Formula	Symmetry	System	experiment	Functional	Mean atomic volume [Å³/atom]
VRh₈	I4/mmm	at 6 GPa	-	r2SCAN+SOC	13.3
PdSn	Pnma	-	volume = 18.74 Å³/atom (diffraction)	PET-MAD-S 1.6 (machine-learned potential)	19.6
Ag₃P₁₁	Cm	-1% (100) biaxial strain	unstrained Ag3P11 (Cm): volume = 20.31 Å³/atom (diffraction)	r²SCAN	20.1
Nb₃Co₄Al	P4/mmm	-	-	MS0	13.2
Ca₃HgO	Pm3̄m	-	-	r2SCAN+rVV10	22.1
Ga₂Al₂B₃As₇	R3m	-	-	PET-OMAD-S (machine-learned potential)	18.7
La₄Zn₂In	R3̄m	-	-	SG4	28.2
In2Ga2PSb3	P3m1	-1.6% biaxial strain in the (0001) plane	-	SevenNet-0 (machine-learned potential)	30.2
(benzene)tricarbonylchromium	P2₁/m	at 3 GPa	C9H6CrO3 (P21/m) at ambient pressure: volume = 11.10 Å³/atom (100 K, diffraction)	r2SCAN+D3(BJ)	9.3
half-Heusler NiMnSb	F-43m	+1.5% biaxial strain in the (001) plane	unstrained NiMnSb (F-43m): volume = 17.16 Å³/atom (diffraction)	GGA-PBEsol	16.7
ScPtAuCu	Pmmm	+0.75% biaxial strain in the (001) plane	-	SevenNet-0 (machine-learned potential)	16.3
Hf₃Pd₂Al₃	P6̄2m	uniaxial [11̄00] strain of -3%	-	HSE	18.2